Compound	Space group	Case	experimental value	Method	Remark	Result
Tl3VS4 (thallium vanadium sulfide)	I-43m	-	volume = 26.41 Å³/atom (diffraction)	RPBE	-	volume per atom 31 A^3/atom
CrB-type yttrium monosilicide	-	-	formation enthalpy = -135 kJ/mol (298 K)	BEEF-vdW	-	formation energy -0.8 eV per atom
bromellite (beryllium monoxide)	-	-	static permittivity = 6.8 (ceramic, at 1 MHz)	PBEsol	-	static εr 7
RhAs3	Im-3	-	a = 8.443 Å	r2SCAN	-	a-axis length 8.499 Å
titanite (calcium titanosilicate)	C2/c	-	CaTiSiO5 (sphene): formation enthalpy = -2603 kJ/mol, or -3.3718 eV/atom (298.15 K)	revPBE+D3	-	formation energy -3.0 eV per atom
NaCl-type gadolinium monoarsenide	-	using the r2SCAN-rVV10 relaxed structure	-	mBJ	-	calculated band gap 0.1 eV
AgNbO3	Pbcm	-	a = 5.546, b = 5.603, c = 15.636 Å (292 K, diffraction, on the paper's own axes)	PBEsol	-	cell parameter along the b axis 5.605 Å; unit cell dimension c 15.513 Å
pyrite-type RhSe2	Pa-3	-	-	PBE+D3	-	formation energy -0.4 eV per atom
higher manganese silicide Mn15Si26	-	-	-	BEEF-vdW	-	formation energy -0.4 eV per atom
Ce2O3 (cerous oxide)	P-3m1	-	-	revTPSS	-	magnetic moment per atom 0.4 μB/atom
TaMn2 Laves phase	-	-	a = 4.87, c = 7.95 Å (C14)	vdW-DF3-opt2	-	a-axis length 4.769 Å; unit cell dimension c 7.857 Å
monoclinic hafnium dioxide	-	-	a = 5.117, b = 5.175, c = 5.291 Å (on the paper's own axes)	HSE06+D3	-	a-axis length 5.081 Å; cell parameter along the b axis 5.168 Å; unit cell dimension c 5.235 Å; unit cell parameter beta 99.32 degrees
full-Heusler Co2MnSn	-	-	formation enthalpy = -62.5 kJ/mol (give or take 0.029, at 298 K, by direct synthesis calorimetry)	RPBE	-	formation energy -0.1 eV per atom
Li2In2SiSe6	Cc	-	-	B3LYP	-	formation energy -0.9 eV per atom
rock-salt ZrN	Fm-3m	-	formation enthalpy = -87 kcal/mol (298 K)	rev-vdW-DF2	-	formation energy -1.9 eV per atom
delafossite LaCuO2	R-3m	-	-	revPBE	the highest of several in any direction	LO phonon frequency at Γ 648 cm⁻¹